| crystal | space group | case | theory | remark | result | lab value |
|---|---|---|---|---|---|---|
| Ag9Ge2O8I | C2/m | Cl on the O site (ClO) (site 3 of 3), 1 in every 16 substituted | PBEsol | - | density of states N(E) averaged over approximately E_F ± 0.4 eV 0.087 states/eV per atom | - |
| zinc-blende beryllium sulfide | - | Ir on the Be site (IrBe), 1 in every 27 substituted | HISS | - | computed widest DOS gap near the Fermi level E_F 2.074 eV; computed E_LUMO − E_HOMO 2.074 eV; net magnetic moment of the simulation cell (spin only) 3 Bohr magnetons; max. atomic spin moment m_s 1.584 Bohr magnetons | undoped BeS (F-43m): band gap 5.5 eV |
| nickel tantalate | P4_2/mnm | - | PBE0 | doubtful: the k-points may have missed a band edge, or a crossing of bands | computed widest DOS gap near the Fermi level E_F 5.235 eV; computed E_LUMO − E_HOMO 5.235 eV | - |
| AgCd2AlSe4 | I-42m | neutral Al-site vacancy (VAl), 32-site supercell | r2SCAN+rVV10 | - | computed widest DOS gap near the Fermi level E_F 1.335 eV; computed E_LUMO − E_HOMO 0.000 eV | - |
| TiMo3 (010) | Cmmm | 11.2 Å thick film | WC | - | density of states N(E) averaged over approximately E_F ± 0.2 eV 1.072 states/eV per atom | - |
| FrAgSnCl4F2 | C2 | - | HSE06 | doubtful: the cell and its end members may not have kept one structure | mixing energy relative to FrAgSnF6 and FrAgSnCl6 in the P312 structure -18.36 meV atom⁻¹ | - |
| Ag2AlBO4 (100) | I-4 | 7.2 Å thick film | LDA | - | valence band maximum below the vacuum level 5.92 eV | - |
| Sr3Ga4 | Immm | (010) surface, 7.1 Å film | HSE06 | doubtful: it includes the strain energy of another functional's geometry | γ_surf 0.79 J m⁻² | - |
| Ni3AuSb8 (0001) | R-3 | 10.9 Å thick film | BEEF-vdW | - | density of states N(E) averaged over approximately E_F ± 0.2 eV 0.604 states/eV per atom | - |
| rhombohedral BaCeO3 | R-3c | - | r2SCAN | - | lattice parameter along the a axis 6.270 Å; lattice parameter c 15.11 Å; crystal density 6.304 g/cc; mean distance to the closest neighbouring atom 2.337 Å; minimum interatomic distance 2.249 Å | a = 6.262, c = 15.3 Å (diffraction); BaCeO3 (perovskite type, Pnma): density 6.355 g/cm³ (X-ray cell volume) |
| La5AgSe8 | I-4 | - | r2SCAN | - | lattice parameter along the a axis 9.033 Å; lattice parameter c 9.161 Å | - |
| TiNbZn2 | P4/mmm | neutral Nb vacancy, 32-atom cell, from the pure elements | HSE06 | doubtful: it includes the strain energy of another functional's geometry | defect formation energy 2.19 eV | - |